Within HSE03, GaScN₂ [P3m1] is found to have a computed smallest direct gap of 3.210 eV.
the NiFeLi₂O₄ (100) surface [I-4m2] (3.9 Å film) was studied in LDA, where its surface energy equals 0.86 J/m².
In experiments on MgSiO3 (enstatite, Pbca), the band gap is 8.8 eV (300 K, normal-incidence specular reflectance). bridgmanite (magnesium metasilicate) was studied in PBE, where its computed band gap equals 5.68 eV.
Within r²SCAN, a neutral Pb-on-S antisite defect (next to 3 Pb) in Zn₂Pb₆S₃Se₅ [Pm] (32-atom cell, from the pure elements) is found to have a formation energy of 3.25 eV.
The neutral O vacancy (next to 3 Ga and 1 Zn) in Ga₃InZn₂O₈ [R-3m] (28-atom cell) was studied in PBE, where its mean outward shift of the defect site's first shell of neighbours equals -0.021 Å and its largest shift of a host atom equals 0.120 Å.
Fe on the Ru site (site 2 of 2) in Ru₃OsB₈ [Amm2] (1 in 9) was studied in LDA, where its substitution energy equals -0.03 eV.
Cd on the Ga site in zinc-blende gallium arsenide (1 in 16) was studied in LDA (remark: doubtful: it includes the strain energy of another functional's geometry), where its substitution energy equals 1.02 eV.
O on the C site in NbTaC₂ [R-3m] (1 in 14) was studied in r²SCAN, where its substitution energy equals -2.82 eV.
Within HSE06, an isolated sheet of Sb₂SSeTe [P2₁/m] (2 layers) is found to have a computed band gap of 0.65 eV.
NiCo₃Ta₈ [P422] was studied in PET-OMat-S (machine-learned potential), where its volume equals 15.6 Å³ per atom.
the Al₃GaIn₂As₆ (100) surface [C2/m] (13.6 Å film) was studied in LDA, where its density of states within about 0.2 eV of the Fermi level equals 0.304 states/eV per atom.
Within PBEsol, Ti on the Mo site in MoNbN₂ [P-6m2] (1 in 9) is found to have a substitution energy of -4.12 eV.
A (0001) surface slab of AlZr₃ (about 10 Å thick, with Nb for the outermost Zr) was studied in PBEsol, where its mean distance to the nearest neighbour equals 2.803 Å, its height between the outermost atoms equals 7.560 Å and its distance from a replaced site to the nearest atom of the rest of the film equals 2.804 Å.
Within PBEsol, Mn on the Sn site in SnGe [R-3m] (1 in 14) is found to have a substitution energy of 1.11 eV.
Within MS2, Sn on the Ge site (next to 6 Pd and 3 Ti) in PdTiGe [P-62m] (1 in 9) is found to have a density of states within about 0.4 eV of the Fermi level of 0.603 states/eV per atom.
AgCo [P6₃/mmc] was studied in PET-OMat-S (machine-learned potential), where its elastic constant C44 equals 34.77 GPa, its Poisson's ratio (Hill average) equals 0.344, its longitudinal speed of sound in a polycrystal equals 4.409 km/s, its transverse speed of sound in a polycrystal equals 2.151 km/s and its elastic Debye temperature equals 294.9 K.
In the lab, EuFe2As2 (I4/mmm) shows a = 3.916, c = 12.052 Å (tetragonal ThCr2Si2 type, powder, 300 K, x-ray diffraction). europium iron arsenide [I4/mmm] was studied in PBEsol, where its lattice constant a equals 3.931 Å and its lattice constant c equals 10.36 Å.
A neutral H interstitial in ScInSiGeO7 [P1] (33-atom cell, from the pure elements) was studied in PET-OMat-S (machine-learned potential), where its formation energy equals 0.38 eV.
Within LDA, GaIn₃AlP₃As₂ [Pm] is found to have a computed band gap of 0.22 eV.
Experimentally, IrO2 (P42/mnm) has a volume of 10.68 Å³/atom (diffraction). rutile iridium oxide was studied in r2SCAN+D3(BJ), where its volume equals 10.5 Å³ per atom.
Be₂Ge₂AsP₃ [Pm] was studied in PBE, where its volume equals 18.5 Å³ per atom.
Within r²SCAN, the (10-10) surface of 4H-SiC [P63mc] (10.7 Å film, hydrogen-capped) is found to have an ionization potential of 5.20 eV.
The neutral Hg vacancy in CsCl-type HgLa [Pm-3m] (32-atom cell) was studied in PBE, where its mean outward shift of the defect site's first shell of neighbours equals -0.044 Å and its largest shift of a host atom equals 0.044 Å.
Neutral O in an interstitial position in Al₃Ga₂InN₆ [Cm] (36-atom cell, from the pure elements) was studied in PBEsol, where its formation energy equals 1.10 eV.
The (100) surface of Pb3SSeTe [I4mm] (6.5 Å film) was studied in PBE (remark: doubtful: it includes the strain energy of another functional's geometry), where its surface energy equals 0.34 J/m².
As measured, undoped SnS2 (hexagonal, P-3m1) has a band gap of 2.3 eV. Within PBE, the neutral S vacancy in tin disulfide [Fd-3m] (24-atom cell) is found to have a computed widest gap near the Fermi level of 0.493 eV and a computed gap between filled and empty levels of 0.493 eV.
Experiment gives ZnSnAs2 (I-42d) a volume of 25.04 Å³/atom (diffraction). chalcopyrite zinc tin arsenide was studied in r2SCAN+D3(BJ), where its volume equals 24.9 Å³ per atom.
the molybdenum monoarsenide (110) surface [I4₁md] (7.1 Å film) was studied in PBEsol, where its work function equals 4.38 eV.
The neutral Bi vacancy in platinum dibismuthide [I4/mmm] (27-atom cell, Bi-rich) was studied in PET-OMat-S (machine-learned potential), where its formation energy equals 0.13 eV.
The (100) surface of SnSiGe2 [Pmn21] (8.2 Å film, hydrogen-capped) was studied in PBEsol, where its electron affinity equals 3.47 eV.
Within LDA, L10 NiCo is found to have a volume of 10.0 Å³ per atom.
Within LDA, Al₃InP₄ [P3m1] (remark: doubtful: it includes the strain energy of another functional's geometry) is found to have a formation energy of -0.50 eV per atom.